Calculated properties

compound & symmetry & system & expt. & method & average volume per atom [Å3/atom] \\
\hline
ordered In$_{0.25}$Ga$_{0.75}$Te & P3m1, #156 & - & - & PET-MAD-S 1.6+D3(BJ) (machine-learned potential) & 31.5 \\
NaNO$_2$ & Imm2, #44 & uniaxial strain ε = -1% along [010] & unstrained NaNO2 (Imm2): volume = 13.83 Å³/atom (diffraction) & PBEsol+D3 & 12.9 \\